ordered TlGaSe₀.₅Te₁.₅ [Fmm2], +2% equibiaxial strain in (100); DFT-PBEsol; calculated lowest direct band-gap energy E_dir: 0.251 eV
ZrGeSi₂O₈ [I-4], +0.75% equibiaxial strain in (001); DFT-PBE; calculated lowest direct band-gap energy E_dir: 2.309 eV
SnSe₂, freestanding sheet, under an in-plane biaxial strain of +3%; DFT-HSE06; calculated lowest direct band-gap energy E_dir: 1.850 eV
CdS [F-43m], in the CdSe lattice; PBE0; calculated lowest direct band-gap energy E_dir: 2.349 eV [expt.: unstrained CdS (greenockite, P63mc): band gap = 2.4 eV]
Li₂SiO₃ [Cmc2₁]; DFT (LDA); calculated lowest direct band-gap energy E_dir: 5.595 eV
InY₂N₃ [Immm]; DFT-HSE06; calculated lowest direct band-gap energy E_dir: 2.591 eV
Sn3GeSi2N8 [Pm]; HSE06@PBE; calculated lowest direct band-gap energy E_dir: 2.521 eV
NbKS₃ [R3m], -0.75% strain applied along the [0001] axis; HSE06@PBE; calculated lowest direct band-gap energy E_dir: 2.561 eV
TiS2 [I-42d], at 1.5 GPa; DFT-r2SCAN; calculated lowest direct band-gap energy E_dir: 1.926 eV
ordered Ge₀.₂₅Si₀.₇₅ [P3m1], +2% equibiaxial strain in (10-10); DFT-HSE06; calculated lowest direct band-gap energy E_dir: 1.162 eV
wurtzite GaP [P63mc], +0.75% biaxial strain in the (0001) plane; DFT (LDA); calculated lowest direct band-gap energy E_dir: 1.141 eV [expt.: GaP (wurtzite, P63mc): band gap = 2.13 eV (nanostructure, 4 K)]
AgBS₂ [I-42d]; DFT-PBEsol; calculated lowest direct band-gap energy E_dir: 2.137 eV